Simulation summary

When K3Ca2PuO6 in C2/m is calculated with r²SCAN, the effective hole mass parallel to b is 8.4 m0 and the hole effective mass at 5 degrees from the crystallographic a direction is 24 m0.
We ran r2SCAN+U on Na₂Ni₂PtO₆ in C2/m and found that its hole effective mass at 15 degrees from the crystallographic a direction is 3.1 m0, its effective hole mass parallel to b is 6.7 m0 and its mh* (15° from c*) is 8.0 m0.
We ran r²SCAN on Mg₂PdBi in P4/mmm and found that its ε2^inter(3 eV) is 5.6 and its ε2^inter(5 eV) is 5.2.
We ran r²SCAN on Mg₂NbPt₃ in P4/mmm and found that its unscreened intraband plasma energy is 5.92 eV, its minimum principal-axis bare plasma energy ħω_p,min is 5.84 eV, its lowest plasmon energy is 16.19 eV, its localized surface plasmon resonance quality factor −ε1/ε2 at 633 nm is 0.57, its percentage of solar radiation absorbed by an opaque slab is 34 % and its T_vis of a 10 nm film is 26 %.
We ran r²SCAN on Y2BeAlBO7 in P21 and found that its r2SCAN band gap without spin-orbit coupling is 5.73 eV.
When TiPd₄Zn₅ in P4/mmm is calculated with r²SCAN, the PDOS(EF) of titanium 3d orbitals per eV per atom of Ti is 1.19, the PDOS(EF) of palladium 4d orbitals per eV per atom of Pd is 0.20 and the PDOS(EF) of zinc 3d orbitals per eV per atom of Zn is 0.009.
When RaB₁₂H₁₂ in P31c is calculated with r²SCAN, the me* (∥ ab) is 0.60 m0 and the electron effective mass along the c axis is 0.57 m0.
When Ba₂In₂O₅ in C2/m is calculated with r²SCAN, the theoretical direct band gap is 2.35 eV. In the lab, Ba2In2O5 (Ima2) shows an optical gap of 2.94 eV (at an unstated temperature, by diffuse reflectance spectroscopy, on a polycrystal).